DFT results

## Sc2Co4SnGe (P4/nmm), at the lattice parameters of Sc2Ir4SnGe
PET-OMat-S (machine-learned potential) results
B0: 70 GPa

## silver zinc tin sulfide (P-42m), P-42m ordering, 33% unlike pairs
LAK results
average DOS within approximately ±0.4 eV of the Fermi level: 0.479 states/eV per atom

## Bi2Ge3O9 (P63/m), ε_biax = -3.6% in the (11-20) plane
PET-OMAD-S+D3(BJ) (machine-learned potential) results
V/N: 14 A^3/atom
experiment: unstrained Bi2Ge3O9 (P63/m): volume = 14.86 Å³/atom (diffraction)

## copper gallium diselenide (P42/m)
PET-OMat-S (machine-learned potential) results
formation energy from the elements: -0.4 eV/atom
experiment: CuGaSe2 (I-42d): formation enthalpy = -316.6 kJ/mol, or -0.8203 eV/atom

## Ce2GeBr2 (P-3m1)
r2SCAN+D3(BJ) results
formation energy from the elements: -1.7 eV/atom

## W2Ti2S5Se3 (P3m1)
r2SCAN+rVV10 results
average DOS within approximately ±0.4 eV of the Fermi level: 0.355 states/eV per atom

## NaLi2IrH6 (P-3m1)
HSE results
formation energy from the elements: -0.5 eV/atom

## GaSnBi (I4mm), ε_biax = +1% in the (100) plane
HSE results
remark: doubtful
energy relative to the unstrained structure: 1.372 meV/atom

## zinc indium selenide (R3m)
rVV10 results
calculated VBM–CBM gap: 0.0 eV
experiment: ZnIn2Se4 (phase not stated): band gap = 1.82 eV (single crystal, photoelectric measurements)

## Mg3Hg2STe4 (R3m)
r²SCAN results
electron band mass: 0.10 m₀

## SrAg2SeTe (P3m1)
PET-OMAD-S (machine-learned potential) results
elastic stiffness coefficient c44: 3.86 GPa
Poisson's ratio (Voigt–Reuss–Hill average): 0.402
longitudinal wave speed cL in a polycrystal: 3.071 km s⁻¹
transverse sound velocity vt of the polycrystalline aggregate: 1.244 km s⁻¹
θD from the mean sound velocity: 141.7 K

## CsYbO2 (R-3m)
MACE-MPA-0 (machine-learned potential) results
remark: doubtful: it relaxed to a cell whose proportions differ from the given one's by over 8%
min. optical phonon freq. at Γ (imag. as negative): 52.45 cm-1

## Bi2O2ClBr, freestanding sheet, both in-plane lattice constants changed by +1%
HSE results
valence band maximum below the vacuum level: 8.1 eV

## monoclinic Ba2BiTaO6, ε = +1.5% along [001], all other strain components zero
LDA results
energy relative to the unstrained structure: 2.800 meV/atom
uniaxial normal stress (compression negative): 3.845 GPa

## Sc5GaN6 (P4/mmm), on the lattice of Sc5InN6
r²SCAN results
average distance from each atom to its closest neighbor: 2.226 Å
average nearest-neighbor distance at the 6-coordinate Ga site: 2.241 Å

## TaCrSi3C5 (P3m1)
GGA-PBEsol results
V/N: 11 A^3/atom

## Pt2B (Pnnm)
r²SCAN results
V/N: 13 A^3/atom

## AgPbSeF (P4/nmm), +2% biaxial strain in the (001) plane, other dimensions held
r²SCAN results
remark: doubtful: two programs disagree under PBEsol
electron band mass: 0.71 m₀

## Pd2S3 (R-3m)
r2SCAN+rVV10 results
elastic stiffness coefficient c33: 94.08 GPa
elastic stiffness coefficient c44: 43.92 GPa
Poisson's ratio (Voigt–Reuss–Hill average): 0.302

## MnNiGa2 (P4/mmm)
MS2 results
V/N: 12 A^3/atom

## Ni5PdGe3 (Amm2)
MACE-MPA-0 (machine-learned potential) results
remark: doubtful: it relaxed to a cell whose proportions differ from the given one's by over 8%
formation energy from the elements: -0.3 eV/atom

## CoFeBi2O8 (Cmmm), pressurized to 3 GPa
LDA+U results
average DOS within approximately ±0.4 eV of the Fermi level: 0.218 states/eV per atom
spin polarization P close to the Fermi level: 26.69 %
largest local magnetic moment (spin contribution): 3.950 μB

## K2N2Cl (C2/m)
PET-OMAD-S (machine-learned potential) results
remark: without LO-TO splitting
maximum zone-center phonon frequency (no LO-TO splitting): 1906 cm-1

## C12H8Br2AuN4 (P-1), pressurized to 2.5 GPa
HSE06+D3(BJ) results
V/N: 11 A^3/atom

## Ti2SiWC4 (P3m1)
GGA-PBEsol results
formation energy from the elements: 0.1 eV/atom

## InAl5As3Sb3 (P3m1)
MACE-MPA-0 (machine-learned potential) results
elastic stiffness coefficient c44: 22.60 GPa
Poisson's ratio (Voigt–Reuss–Hill average): 0.303
Vickers hardness predicted by an empirical model: 3.886 GPa
longitudinal wave speed cL in a polycrystal: 4.641 km s⁻¹
transverse sound velocity vt of the polycrystalline aggregate: 2.468 km s⁻¹
θD from the mean sound velocity: 272.0 K

## matlockite-type BaFCl (P4/nmm)
HSE results
calculated VBM–CBM gap: 6.8 eV

## wurtzite magnesium oxide
r²SCAN results
V/N: 12 A^3/atom
experiment: MgO (Fm-3m): volume = 9.34 Å³/atom (diffraction)

## CaAl2ZrO6 (R3)
MACE-MPA-0+D3(BJ) (machine-learned potential) results
Hill-averaged shear modulus GH: 95.75 GPa
Young's modulus E in the Hill approximation: 238.2 GPa
elastic stiffness coefficient c11: 361.4 GPa
elastic stiffness coefficient c12: 152.5 GPa
elastic stiffness coefficient c13: 67.25 GPa
elastic stiffness coefficient c33: 195.7 GPa

## AlTe (C2/m)
r2SCAN+D3(BJ) results
electron band mass: 0.45 m₀

## TiNi4Ga3 (I4/mmm)
BEEF-vdW results
V/N: 13 A^3/atom

## Sr2CuF8 (C2/m), at the lattice parameters of Ca2CuF8
PBEsol+DMFT results
maximum long-time d-shell magnetic moment in the paramagnetic phase: 0.854 μB
largest unscreened (instantaneous) d-shell local moment: 1.272 μB
quasiparticle mass enhancement 1/Z: 2.918